MnBr<sub>2</sub> (manganese bromide) in C2/m, #12 / rVV10 / incompressibility: 24 GPa [experimental value: MnBr2 (P-3m1): bulk modulus 18.7 GPa]
SrAg<sub>2</sub>S<sub>2</sub> (strontium silver sulfide) in I4/mmm, #139 / GGA-PBEsol / incompressibility: 69 GPa
Ir-Rh-Cd compound IrRh<sub>6</sub>Cd in P4/mmm, #123, in the IrRh<sub>6</sub>Zn lattice / GGA-PBEsol / incompressibility: 324 GPa
Zr-Co compound Zr<sub>5</sub>Co in Cmmm, #65 / PET-OMat-S (machine-learned potential) / incompressibility: 94 GPa
Na<sub>2</sub>Mo<sub>2</sub>O<sub>7</sub> (sodium dimolybdate) in P-1, #2 / HSE / incompressibility: 41 GPa
Na<sub>4</sub>Si<sub>3</sub>Ge in Pmm2, #25 / PET-OMAD-S (machine-learned potential) / incompressibility: 29 GPa
NbRuGe (niobium ruthenium germanide) in P-6m2, #187 / GGA-PBEsol / incompressibility: 228 GPa
BaSiOSe<sub>2</sub> in P2<sub>1</sub>2<sub>1</sub>2<sub>1</sub>, #19 / r²SCAN / incompressibility: 28 GPa
VGe<sub>2</sub> (vanadium digermanide) in Fddd, #70 / GGA-PBEsol / incompressibility: 145 GPa
LaZnGe in P63/mmc, on the lattice of CaZnGe / GGA-PBEsol / incompressibility: 98 GPa
Ti<sub>2</sub>Pd<sub>4</sub>Ni<sub>2</sub>B (titanium palladium nickel boride) in I4/mmm, #139 / MACE-MPA-0 (machine-learned potential) (remark: doubtful: the cell is unstable against strain in DFT) / incompressibility: 161 GPa
ScTiHfN (scandium titanium hafnium nitride) in P-3m1, #164 / GGA-PBEsol / incompressibility: 127 GPa
Co<sub>5</sub>Ni<sub>2</sub>Ge<sub>4</sub> (cobalt nickel germanide) in P3m1, #156 / MACE-MPA-0 (machine-learned potential) / incompressibility: 163 GPa
L12 Pd<sub>3</sub>Sn in Pm-3m, #221 / GGA-PBEsol / incompressibility: 179 GPa
CdHg<sub>4</sub>Se<sub>3</sub>Te<sub>2</sub> in Cm, #8 / MACE-MPA-0 (machine-learned potential) / incompressibility: 37 GPa
RbTlZn2As2 in P-3m1, on the lattice of RbTlZn2Sb2 / GGA-PBEsol / incompressibility: 16 GPa
Na<sub>2</sub>NiO<sub>3</sub> (sodium nickel oxide) in C2/m, #12 / MACE-MPA-0 (machine-learned potential) / incompressibility: 70 GPa
Hf<sub>4</sub>InC<sub>2</sub>As in P-6m2, #187 / MACE-MPA-0 (machine-learned potential) / incompressibility: 146 GPa
Ta-Pd compound TaPd<sub>7</sub> in Fm-3m, #225 / GFN1-xTB (tight binding) / incompressibility: 167 GPa
C15 NbCo<sub>2</sub> / vdW-DF / incompressibility: 220 GPa
Pt (platinum) in Fm-3m, #225 / PET-OMat-S (machine-learned potential) / incompressibility: 250 GPa [experimental value: bulk modulus 278 GPa]
Sc<sub>3</sub>BiN (scandium bismuth nitride) in Pm-3m, #221 / rev-vdW-DF2 / incompressibility: 102 GPa
ZrPdSi<sub>3</sub> (zirconium palladium silicide) in P2/m, #10 / GGA-PBEsol / incompressibility: 146 GPa
Ti2SiCrC4 in P3m1 / r²SCAN / incompressibility: 184 GPa
W-Mo compound W<sub>2</sub>Mo<sub>5</sub> in I4/mmm, #139 / GGA-PBEsol / incompressibility: 293 GPa
HfTi<sub>2</sub>S<sub>6</sub> (hafnium titanium sulfide) in P-31m, #162 / MACE-MPA-0+D3(BJ) (machine-learned potential) / incompressibility: 44 GPa
Ti<sub>5</sub>Ga<sub>2</sub>C<sub>3</sub> (titanium gallium carbide) in R-3m, #166 / MACE-MPA-0 (machine-learned potential) / incompressibility: 157 GPa
CdInPS in R3m, #160 / GGA-PBEsol / incompressibility: 64 GPa
InSiGe<sub>2</sub>C<sub>3</sub>N in Pm, #6 / GGA-PBEsol / incompressibility: 179 GPa
Sr<sub>5</sub>Bi<sub>2</sub>OTe in P4/mmm, #123, in the Sr<sub>5</sub>Bi<sub>2</sub>OSe lattice / HSE / incompressibility: 45 GPa
Sc₄SeSTe₄ in No. 6 / PET-OMAD-S+D3(BJ) (machine-learned potential) / incompressibility: 40 GPa
Hf-Cu-Cd compound HfCu<sub>4</sub>Cd in F-43m, #216 / GGA-PBEsol / incompressibility: 152 GPa